formula, space group, case, measured, method, remark, result
Cu2GeSe3, "Cc, #9", "(010) surface plane, 17.9-Å-thick slab", "bulk Cu2GeSe3 (Cc): band gap = 0.81 eV (300 K, optical absorption edge)", r²SCAN, -, calculated band gap 0.26 eV
calcium aluminum silicide CaAlSi, -, "(11-20) slab, film thickness ~10 Å, plane indexed on the ordered lattice", -, r²SCAN, -, density of states within about 0.2 eV of the Fermi level 0.410 states/eV per atom
ordered Cd0.5Mg0.5AlGaO4, "Imm2, #44", -, -, PBEsol, -, volume 10.5 Å³/atom
tungsten germanide WGe2, "I4/mmm, #139", -, -, PBE, -, density of states within about 0.2 eV of the Fermi level 0.272 states/eV per atom; mean Fermi velocity 4.660 10⁵ m/s
calcium gallium aluminum arsenide CaGaAl2As, "P3m1, #156", "(11-20) surface plane, 4.2-Å-thick slab", -, PBE, -, calculated band gap 0.65 eV
Hg3S2Se, I-4m2, "(100) surface, 6.3 Å film", -, PBE, doubtful: it includes the strain energy of another functional's geometry, surface energy 0.25 J/m2
HfSiO4, "F-43m, #216", "(110) surface plane, 11.7-Å-thick slab", -, HSE06, -, electron affinity 4.48 eV
NbSi6C7, "R3m, #160", "P_Si (site 5 of 6), 16.7% P-doped", -, r²SCAN, -, lattice constant a 3.083 Å; lattice constant c 54.82 Å; mean distance from the doped site to its 4 nearest neighbours 1.852 Å; change in volume per atom -1.355 %